DFT results

Task: estimate the r²SCAN result for Sb(Ge) (5-fold site) in LaRhGe3 (I4mm, #107) (Sb doping level: 16.7%).
Answer: mean density of states in a window of roughly ±0.4 eV centred on E_F 0.315 states/eV per atom

Task: estimate the MS2 result for the β-cesium chloride(110) surface (d_slab = 14.6 Å).
Answer: electron affinity (EA) 0.82 eV

Task: estimate the r²SCAN result for TiTaVSi6 (P2, #3).
Answer: average volume per atom 13.7 Å³ per atom

Task: estimate the PBEsol result for a slab model of the (110) surface of CuAl (approx. thickness 10 Å, Au instead of the outermost Al).
Answer: mean density of states in a window of roughly ±0.2 eV centred on E_F 0.320 states/eV per atom

In the lab, Bi2Te3 (rhombohedral tetradymite, R-3m) shows a band gap of 0.14 eV (film, 10 layers, 300 K, ARPES).
Task: estimate the PBE+D3(BJ) result for a sheet of Bi2Te3 (R-3m) (2 layers).
Answer: calculated bandgap 0.56 eV

Experimentally, CdTe (F-43m) has an electron affinity of 4.2 eV.
Task: estimate the r²SCAN result for the zinc-blende cadmium telluride(110) surface (d_slab = 4.6 Å).
Answer: electron affinity (EA) 3.15 eV

Q: What does MS2 give for the (111) facet of Ba (barium) (Fm-3m, #225) (d_slab = 3.6 Å)?
A: The mean density of states in a window of roughly ±0.2 eV centred on E_F is 4.848 states/eV per atom.

Q: What does MACE-MPA-0 (machine-learned potential) give for V(Al) (q = 0) (site 2 of 4) in ordered In0.2Al0.8Sb (Cm, #8) (pure-element reservoirs, 30-atom supercell)?
A: The formation energy E_f is 1.72 eV.

Q: What does PBEsol give for the Cu3Au-type PtNi3(111) surface (d_slab = 8.4 Å) (remark: doubtful: it includes the strain energy of another functional's geometry)?
A: The specific surface energy is 2.14 J/m2.

Q: What does PBE give for ordered VTa0.5Nb0.5O4 (Immm, #71)?
A: The average bond length from Ta to its 6 closest atoms is 2.006 Å.

Task: estimate the PBEsol result for Mg2ZnCdTe4 (Pm).
Answer: excess enthalpy over a mechanical mixture of R3m MgCdTe2 and R3m MgZnTe2 1.770 meV per atom

Q: What does PET-OMAD-S (machine-learned potential) give for ordered In0.375Al0.125Ga0.5As (Pm, #6)?
A: The formation energy from the elements is -0.27 eV per atom.

Task: estimate the GFN1-xTB (tight binding) result for SnPbSi2Ge4 (Fmm2).
Answer: bulk modulus B 65 GPa

Task: estimate the PBE result for Fe2P-type palladium silicide.
Answer: mean density of states in a window of roughly ±0.4 eV centred on E_F 0.205 states/eV per atom

Task: estimate the PET-OMat-S (machine-learned potential) result for a neutral Fe vacancy in FeCoB2 (Pmn21) (32-atom cell, from the pure elements).
Answer: formation energy E_f 1.60 eV

Task: estimate the EAM (force field) result for CoCuAl3 (P3m1, #156).
Answer: bulk modulus B 90 GPa

Task: estimate the r²SCAN result for Br(S) in a sheet of SnS2 (tin disulfide) (substitution level 1/24).
Answer: calculated max. energy gap near E_F 1.825 eV and calculated HOMO-LUMO gap 0.000 eV

Q: What does PET-MAD-S 1.6 (machine-learned potential) give for the (11-20) surface of PbCdSSe (P3m1) (6.1 Å film)?
A: The specific surface energy is 0.37 J/m2.

When ZrI4 (P2/c) is measured, the density is 4.793 g/cm³ (monoclinic).
Q: What does PBE+D3(BJ) give for ZrI4 (zirconium tetraiodide) (P2/c, #13)?
A: The volumetric mass density is 4.996 g/cc, the average distance from each atom to its closest neighbor is 2.779 Å, the a-axis lattice constant is 7.166 Å, the b lattice parameter is 8.350 Å, the c is 7.012 Å and the angle between the a and c axes of the conventional cell is 108.4 °.

Q: What does LAK give for ordered SrSe0.75S0.25 (Pm-3m, #221)?
A: The reciprocal of the direction-averaged inverse hole effective mass is 0.525 m₀ and the excess enthalpy over a mechanical mixture of Fm-3m SrSe and Fm-3m SrS is 11.50 meV per atom.

Task: estimate the PBEsol result for Fe(Al) in ordered Al0.25Ga0.75P (P-43m, #215) (substitution level 1/4) (remark: doubtful: the moment doesn't fit the electron count, so bands are partly filled on this k-mesh).
Answer: total spin moment m_s of the cell 3.888 Bohr magnetons and largest local magnetic moment (spin contribution) 2.829 Bohr magnetons

In the lab, undoped CsMgCl3 (P63/mmc) shows a band gap of 8.5 eV.
Q: What does HSE03 give for V(Cl) (q = 0) in hexagonal cesium magnesium chloride (30-atom simulation cell)?
A: The calculated max. energy gap near E_F is 4.072 eV, the calculated HOMO-LUMO gap is 1.213 eV, the total spin moment m_s of the cell is 1 Bohr magnetons and the largest local magnetic moment (spin contribution) is 0.047 Bohr magnetons.

Task: estimate the RPBE result for Ti2CoAl3 (P4mm).
Answer: mean density of states in a window of roughly ±0.2 eV centred on E_F 0.812 states/eV per atom

Q: What does PBEsol give for N(O) (next to 2 Ge and 1 Si) in ordered Ge0.5Si0.5O2 (Cmmm, #65) (3.12% N doping, -1% biaxial strain in the (001) plane ({001} in the parent tetragonal cell)) (remark: doubtful)?
A: The largest local magnetic moment (spin contribution) is 0.519 Bohr magnetons.

Task: estimate the PBEsol result for the VPt3(111) surface (Pm-3m, #221) (d_slab = 6.7 Å).
Answer: calculated bandgap 0.00 eV

Q: What does GFN1-xTB (tight binding) give for In2AsP (P-4m2)?
A: The average volume per atom is 27.3 Å³ per atom.

Q: What does MACE-MPA-0 (machine-learned potential) give for V(O) (q = 0) (next to 1 Ge) in ordered ZrGe0.5Si0.5O4 (I-4, #82) (pure-element reservoirs, 24-atom supercell)?
A: The formation energy E_f is 3.98 eV.

Experiment gives Co (Fm-3m) a mean surface energy of 1.95 J/m² (solid-vapour, near melting point).
Task: estimate the MEAM (force field) result for the (001) facet of Co (cobalt) (Fm-3m, #225) (d_slab = 6.9 Å).
Answer: specific surface energy 2.27 J/m2

When GeS (Pnma) is measured, the band gap is 1.6 eV (nanostructure, 60 layers, absorption edge).
Task: estimate the LDA result for a two-dimensional crystal of orthorhombic germanium monosulfide (Pnma, #62) (number of layers: 1).
Answer: calculated bandgap 1.57 eV

Task: estimate the AM05 result for Pb(Al) (6-fold site) in Al4SnO8 (C2/m, #12) (Pb doping level: 12.5%) (remark: doubtful).
Answer: total spin moment m_s of the cell 0.438 Bohr magnetons and largest local magnetic moment (spin contribution) 0.118 Bohr magnetons

Task: estimate the PBEsol result for the (11-20) facet of BaSi2 (barium disilicide) (P6/mmm, #191) (d_slab = 4.1 Å).
Answer: work function φ 3.34 eV

Q: What does PBE give for a two-dimensional crystal of NbBiCl (P3m1, #156) (number of layers: 1)?
A: The calculated bandgap is 0.00 eV.